pyroxene CaZnGe2O6: theory against experiment

Highest zone-center phonon (calculated without LO-TO splitting)
- calculated, r2SCAN meta-GGA: 840 cm⁻¹
- lab: 850.6 cm⁻¹ (polycrystal, 298 K, Raman spectroscopy)

Volume
- calculated, HSE06 hybrid DFT: 12.09 Å³/atom
- calculated, DFT (PBEsol): 11.9 Å³/atom
- calculated, r2SCAN meta-GGA: 11.94 Å³/atom
- calculated, HSEsol: 11.69 Å³/atom
- calculated, rigid-ion Morse (force field): 12.44 Å³/atom
- calculated, PET-OMat-S (machine-learned potential): 12.47 Å³/atom
- calculated, r²SCAN+SOC: 11.94 Å³/atom
- lab: 12.01 Å³/atom (298 K, diffraction)